SevenNet-l3i5 (machine-learned potential) run on tetragonal zirconium niobium cobalt silicide ZrNbCoSi2 (#119) (remark: without LO-TO splitting) finished: top zone-centre optical mode = 469 cm^-1
DFT (r2SCAN) run on orthorhombic In6NSb5 (#47) finished: crystallographic density D_x = 7.147 g/cm3, mean nearest-neighbour (NN) spacing = 2.906 angstrom, length of lattice vector a = 3.181 angstrom, unit-cell parameter b = 8.542 angstrom, c-axis length = 11.21 angstrom, mean N-site bond distance (CN = 10) = 2.751 angstrom
hybrid DFT (HSE06) run on Ba2RuBiO6 (Fm-3m) (remark: not the ground state) finished: volume = 15.1 Å³ per atom [observed: Ba2RuBiO6 (Cmcm): volume = 15.85 Å³/atom (293 K, diffraction)]
DFT (r2SCAN) run on rhombohedral Mg2Hg2SSe3 (#160) finished: ΔH_f = -0.86 eV per atom
DFT (PBEsol) run on tetragonal NaCuHgSiS4 (#82) finished: ΔH_f = -0.59 eV per atom
optB88-vdW run on trigonal Ru-Sn compound RuSn4 (#152) (remark: doubtful: it includes the strain energy of another functional's geometry) finished: ΔH_f = -0.03 eV per atom
DFT (r2SCAN) run on Hg2Pb3SSe4 (R3m) finished: calculated direct band gap = 0.557 eV
vdW-DF3-opt1 run on monoclinic Nb2Re2S7Te (#6) finished: CBM effective mass = 1.31 m₀